LiEuTiO4 (Pbcm): theory against experiment

Volume. Calculations give 11.68 Å³/atom with DFT-r2SCAN. In the lab it is 11.69 Å³/atom (diffraction).